B2 InNi | r²SCAN+rVV10 | cell volume per atom: 14.9 A^3/atom
ThNCl (P4/nmm) | vdW-DF-cx | formation enthalpy: -2.30 eV/atom
Ga2Th (I41/amd), (112) surface | r²SCAN+rVV10 | work function: 4.03 eV
BeOs (Pm-3m) | r²SCAN | magnetization M: 0.00 Bohr magnetons per atom
Li2HfBr6 (R-3), Se on Br's site | r²SCAN+rVV10, against HSE06's band edges | donor depth below Ec: 3.29 eV | acceptor energy level EA measured from the top of the valence band: 1.77 eV | deepest defect transition level, from the nearer of the VBM and CBM: 1.77 eV
Pd8P (P4/nmm), (101) surface | r²SCAN | surface formation energy: 1.60 J/m²
Cd2P2O7 (C2/m) | PBE0 | magnetization M: 0.00 Bohr magnetons per atom
TaIrO4 (I41md), Zr(Ta) center | r²SCAN | room-temperature linewidth of the acceptor emission band: 0.38 eV | Huang-Rhys factor of the defect: 4.8
Bi2Ni (P-3m1), (0001) surface | RPBE | Ead of H using RPBE: 0.41 eV | DFT-RPBE CO adsorption energy: -0.20 eV | RPBE adsorption energy difference ΔE_H − ΔE_CO: 0.61 eV
Tl2Hf2S (P-3m1) | r²SCAN | formation enthalpy: -0.42 eV/atom
WS2: monolayer WS2 with 4 O added and 1 S removed, structure 516f86 | Our DFT code (PBEsol) | energy difference ΔE with respect to the starting configuration: -4.90 eV
BaNiSn3 (I4mm), (100) surface, no spin | r²SCAN+rVV10 | surface formation energy: 0.79 J/m²
Ni3Co5Si4 (Pm) | GGA-PBEsol | ρ: 7.78 g/cm³ | D(EF): 0.83 per eV per atom
ZnPtCa (Pnma), (210) surface | r²SCAN | surface formation energy: 0.95 J/m²
SnAg2Cs2S4 (Pccm) | r²SCAN | formation enthalpy: -0.80 eV/atom
cubic Laves phase Os2La | r²SCAN | cell volume per atom: 19.2 A^3/atom; vs observed: volume = 19.29 Å³/atom (diffraction)
CePH (P63/mmc), (10-13) surface | r²SCAN+rVV10 (remark: may be polar) | surface formation energy: 1.44 J/m²
NaTl2CoCl6 (Fm-3m) | HSE | theoretical Eg: 2.75 eV
Pt3Pd on Ir(111) at a strain of −2%, a temperature of 75 °C and a pressure of 10000 Pa | Our DFT code (PBE) | min. ΔEex with the 2nd layer: 0.38 eV | ΔE‡(O + H): 0.86 eV | Ea(OH + H): 0.30 eV | log10 t_clean (t_clean in seconds): -0.73
crystal of GaSb with zinc doping of 10^19.56 per cm³, thermally annealed at 400 °C following 550 °C growth at anion share 0.75 under hydrogen at 10^−1 bar | VASP (PBEsol with hybrid band edges) (remark: in holes, at the solubility limit) | base-10 logarithm of the doping limit per cm³: 20.27
Y2BaTe4 (Pnma) | r²SCAN+rVV10 | magnetization M: 0.00 Bohr magnetons per atom
H2N-Si-Si-H surface dimer (ε = −1%) | GGA-PBE | strain and steric energy: 0.06 eV per dimer
WTa3Li2O12 (Cmm2), (110) surface | r²SCAN | surface formation energy: 0.53 J/m²
ZnTe, doped with 10^18.3 cm⁻³ Cu, grown at 1000 °C with anion share 1 | VASP (PBEsol with hybrid band edges) (remark: in holes, at the solubility limit) | base-10 logarithm of the doping limit per cm³: 19.25